When neutral V(Sc) (12-fold site) in Sc6RuP2 (No. 157) (27-atom cell, from the pure elements) is calculated with PET-MAD-S 1.6 (machine-learned potential), the formation energy is 1.67 eV.
We ran DFT (r2SCAN) on C(N) (next to 4 In) in In4GaAlN6 (No. 146) (1 in 12) and found that its energy of substitution is 3.53 eV.
We ran DFT (LDA) on the (100) surface of lithium zirconate (Li2ZrO3) (No. 65) (6.3 Å film) and found that its calculated smallest direct gap is 1.689 eV. Experimentally, bulk Li2ZrO3 (C2/c) has a smallest direct gap of 5.5 eV (powder, UV-vis diffuse reflectance).
When a neutral O interstitial in CsCl-type CaPd (Pm-3m) (32-atom cell) is calculated with hybrid DFT (HSE06), the density of states within about 0.4 eV of the Fermi energy is 0.292 states/eV per atom.